Computed values

Calculations on ordered Sn₀.₂₅Ge₀.₇₅Se₀.₅S₀.₅ (space group Pm, No. 6) (+3% biaxial strain in (001), no Poisson relaxation) with rev-vdW-DF2 yield a theoretical direct gap Eg,dir of 1.058 eV. Calculations on AlNbO₄ (aluminum niobium oxide) (space group Imm2, No. 44) (+3% biaxial strain in (001), no Poisson relaxation) with DFT (LDA) yield a theoretical direct gap Eg,dir of 3.464 eV. In experiments on Mg0.5Zn0.5O (alloy, P63mc), the band gap is 4.5 eV (film). With GLLB-SC, we obtain for ordered Mg₀.₅Zn₀.₅O (space group R3̄m, No. 166) (uniaxially strained by -1% along [0001]) a theoretical direct gap Eg,dir of 5.274 eV. With PBE+D3(BJ), we obtain for Al₃PAs₂ (space group I4̄m2, No. 119) a theoretical direct gap Eg,dir of 1.808 eV. When ScNbO4 (P2/c) is measured, the optical gap is 4.8 eV (from a fit with excitons, not a Tauc plot, at room temperature, by diffuse reflectance, on a powder). With HSEsol, we obtain for wolframite-type ScNbO4 (space group P2/c) (+2% biaxial strain in the (001) plane, other dimensions held) a theoretical direct gap Eg,dir of 4.893 eV. With RPBE, we obtain for Sc₂InN₃ (scandium indium nitride) (space group C2/m, No. 12) (+1.8% shear deformation between [010] and [001]) a theoretical direct gap Eg,dir of 1.727 eV. With revPBE+D3(BJ), we obtain for zinc-blende GeC (+2% biaxial strain in (001), no Poisson relaxation) a theoretical direct gap Eg,dir of 3.640 eV. Calculations on zinc-blende Si₀.₅Ge₀.₅ (biaxial ε∥ = +0.5%, (001) plane) with PBE0 yield a theoretical direct gap Eg,dir of 3.301 eV. With DFT (PBEsol), we obtain for a two-dimensional crystal of PbTiBr₆ (lead titanium bromide) (+3.2% uniaxial strain along the shortest lattice vector) a theoretical direct gap Eg,dir of 1.440 eV. Calculations on BaCaZr2O6 (space group Amm2) with HSE06@PBE yield a theoretical direct gap Eg,dir of 5.614 eV. With DFT (PBEsol), we obtain for ordered Sn₀.₂₅Si₀.₇₅O₂ (space group C2/m, No. 12) (uniaxially strained by +2% along [010]) a theoretical direct gap Eg,dir of 2.804 eV. Calculations on GaAl3P2Sb2 (space group P-4m2) (+3% biaxial strain in the (001) plane) with r2SCAN+D3(BJ) yield a theoretical direct gap Eg,dir of 1.004 eV. With hybrid DFT (HSE06), we obtain for MoSeTe (space group P3m1, No. 156) a theoretical direct gap Eg,dir of 0.887 eV. Calculations on SnGe2O6 (space group C2) (+1.2% biaxial strain in the (001) plane) with HSE06@PBE yield a theoretical direct gap Eg,dir of 4.578 eV. With rev-vdW-DF2, we obtain for GaBAs₂ (space group P6̄m2, No. 187) (remark: doubtful: the gap is so narrow that the bands may be crossed or inverted) a theoretical direct gap Eg,dir of 0.755 eV. Calculations on ordered Hf₀.₅Zr₀.₅O₂ (space group Pmmn, No. 59) with DFT (PBE) yield a theoretical direct gap Eg,dir of 4.205 eV. With r2SCAN+D3(BJ), we obtain for HgMg3S2Se2 (space group Pmm2) a theoretical direct gap Eg,dir of 1.838 eV. With PBE0@PBE, we obtain for Ag₅PS₄Cl₂ (space group Amm2, No. 38) (+2.25% shear deformation between [001] and [100]) a theoretical direct gap Eg,dir of 3.639 eV. With GW (G0W0@LDA), we obtain for BaHfS3 (space group P3m1) a theoretical direct gap Eg,dir of 2.713 eV. With HSE06@PBE, we obtain for Cd₂ZnS₃ (cadmium zinc sulfide) (space group Imm2, No. 44) (external pressure of 1.5 GPa) a theoretical direct gap Eg,dir of 2.237 eV. Measurements on AgBr (phase not stated) find a smallest direct gap of 4.44 eV (4.2 K, exciton peak plus binding energy, optical absorption). With PBE0, we obtain for rock-salt AgBr (space group Fm3̄m, No. 225) a theoretical direct gap Eg,dir of 4.284 eV. Calculations on ordered YSc₀.₅In₀.₅N₂ (space group Cm, No. 8) with DFT (PBE) yield a theoretical direct gap Eg,dir of 1.355 eV. Measurements on AlAs (F-43m) at ambient pressure find a smallest direct gap of 3.1 eV. Calculations on cubic AlAs (external pressure of 1 GPa) with DFT (PBEsol) yield a theoretical direct gap Eg,dir of 2.000 eV. As measured, BN (hexagonal (layered), P63/mmc) has a smallest direct gap of 6.42 eV (film, 300 K, photocurrent excitation spectroscopy). With rev-vdW-DF2, we obtain for hexagonal BN (+2.4% strain along [112̄0], no Poisson relaxation) a theoretical direct gap Eg,dir of 3.403 eV.